With DFT (r2SCAN), we obtain for ordered In0.2Al0.8Sb in R3m, no. 160 (at 1 GPa) a calculated bandgap of 1.16 eV.

When MnCoGe (P63/mmc) is measured, the ordered moment is 2.4 μB (hexagonal Ni2In-type, for Mn, NMR). With DFT (PBE), we obtain for MnCoGe in P63/mmc, no. 194 an electronic DOS in a window of about ±0.2 eV centered on the Fermi energy of 0.749 states/eV per atom, a spin polarization near the Fermi level of -7.61 % and a maximum atom-resolved spin moment of 2.381 μB.